crystal	space group	system	theory	remark	result	measured
CuNi₂Zr₃	#65	-	optB88-vdW	-	V/N 16.5 Å^3/atom	-
ordered PbHf₀.₅Ti₀.₅O₃	#123	-	TASK	doubtful	me* 0.85 m_e	-
CuBr₂	#122	-	r2SCAN	-	V/N 27.0 Å^3/atom	CuBr2 (C2/m): volume 25.58 Å³/atom (293 K, diffraction)
orthorhombic Bi₂Se₃	-	+0.75% biaxial strain in the (001) plane	PBEsol	-	energy relative to the unstrained structure 0.521 meV atom⁻¹; average of the two in-plane principal stresses (tension taken as positive) 0.425 GPa	-
C18H10F2N2O4	P21/c	-	r2SCAN+D3(BJ)	without LO-TO splitting	highest-frequency Γ mode without LO–TO splitting 3237 1/cm	-
LaMnO3	R-3	-	r2SCAN	not the ground state	density 6.683 g cm⁻³; average nearest-neighbor distance 2.024 Å; lattice parameter along the a axis 5.591 Å; unit-cell edge length c 13.32 Å; average Mn-site bond length (6 nearest neighbors) 1.998 Å	LaMnO3 (Pnma): density 6.84 g/cm³
SrFeBi2O6	R3	+1% uniaxial strain along [0001]	B1WC	-	net magnetization 0.40 μ_B/atom	-
CoTeBr	#156	-	vdW-DF2	-	polycrystalline shear modulus in the Voigt-Reuss-Hill approximation 12.52 GPa; Hill Young's modulus EH 32.48 GPa; second-order elastic constant C11 86.85 GPa; second-order elastic constant C12 26.42 GPa; second-order elastic constant C13 10.76 GPa	-
BeRbP	#194	-	MACE-MPA-0 (machine-learned potential)	-	heat of formation -0.39 eV/atom	-
PbHg4S5	I4/mmm	-	r2SCAN+rVV10	doubtful: it includes the strain energy of another functional's geometry	heat of formation -0.23 eV/atom	-
Ni5AgCu4Bi2	Cm	-	HSE06	-	electronic density of states near the Fermi level (within about 0.4 eV) 0.365 states/eV per atom	-
HfS₂	#166	-	rev-vdW-DF2	-	polycrystalline shear modulus in the Voigt-Reuss-Hill approximation 22.20 GPa; Hill Young's modulus EH 55.79 GPa; second-order elastic constant C11 142.2 GPa; second-order elastic constant C12 28.15 GPa; second-order elastic constant C13 9.34 GPa	-